Simulation summary

Be1 Cd4 S6 Zn1 [Cm] | r2SCAN+SOC | volume 22.1 Å³ per atom
Ag1 In1 O8 Te2 [C2/m] | GGA-PBEsol | volume 16.0 Å³ per atom
BaSrSnS4 [Ama2] | r2SCAN+SOC | volume 29.0 Å³ per atom
Cu2 In2 S1 Te3 [C2] | GGA-PBEsol | volume 27.1 Å³ per atom
As1 C2 Ge1 Zr4 [P6̄m2] | SG4 | volume 16.1 Å³ per atom
SnIn2Se4 [R-3m] | rVV10 | volume 27.1 Å³ per atom
Al1 Ga2 N3 Zr6 [C2/m] | TM | volume 16.0 Å³ per atom
lutetium(III) selenide [R3̄c] | r²SCAN | volume 27.0 Å³ per atom
Ge2 O6 Sn1 [Ima2] | HSE | volume 14.6 Å³ per atom
MAX-phase niobium gallium carbide, biaxial ε∥ = +2.4%, (101̄0) plane | HSE | volume 14.8 Å³ per atom
Au1 C1 Mn1 Sc2 [P4/mmm] | r²SCAN (remark: not the ground state) | volume 16.1 Å³ per atom
Al2 Mg6 N1 [Fm3̄m] | r2SCAN+D4 | volume 17.9 Å³ per atom
Ag1 As1 In2 S2 [I4̄m2], at a pressure of 4 GPa | HSE | volume 24.5 Å³ per atom
Ga1 In3 P3 Sb1 [Cm] | HSE | volume 26.4 Å³ per atom
Cu1 Ga2 Pd1 [Fm3̄m] | rSCAN | volume 14.0 Å³ per atom
cadmium aluminum selenide [I4̄2m] | GGA-PBEsol | volume 25.0 Å³ per atom; vs expt.: CdAl2Se4 (I-4): volume 25.20 Å³/atom (diffraction)
W2TaSi6 [Fmmm] | GGA-PBEsol | volume 13.7 Å³ per atom
In3GaS6 [R3] | GGA-PBEsol | volume 20.9 Å³ per atom
Au1 Bi3 Sn2 [Cc] | PET-MAD-S 1.6 (machine-learned potential) | volume 37.8 Å³ per atom
CaAg2In [Fm-3m], at 3 GPa | r2SCAN-L | volume 20.8 Å³ per atom
C1 Nb2 Pb1 [P6₃/mmc] | PET-OMat-S (machine-learned potential) | volume 16.7 Å³ per atom
Pd3 Pt2 [I4/mmm] | r2SCAN-L | volume 15.4 Å³ per atom
O2 Sn1 Sr1 [Pmmn] | r²SCAN | volume 21.1 Å³ per atom
Ca1 Ru1 S6 Sr2 [I4/m] | SevenNet-0 (machine-learned potential) | volume 22.6 Å³ per atom
S8 Ti1 Zr3 [R3̄m], at a pressure of 8 GPa | optB88-vdW | volume 19.6 Å³ per atom
Cd1 Mg1 Te2 [P4̄m2], at a pressure of 1 GPa | GGA-PBEsol | volume 33.0 Å³ per atom
Mg2GeSiN4 [I-4] | r²SCAN | volume 11.1 Å³ per atom
RbF2 [I4/mmm] | vdW-DF3-opt2 | volume 18.6 Å³ per atom
Cl6 Cs1 In1 Pb1 [P312] | HSE | volume 37.8 Å³ per atom
TiNbSi2As2 [P4mm] | HSE | volume 15.7 Å³ per atom
Ru1 Ta2 [P3̄m1] | WC | volume 16.2 Å³ per atom
Ag1 Al1 Hf1 Pd1 [F4̄3m], at a pressure of 10 GPa | DFT-LDA | volume 15.3 Å³ per atom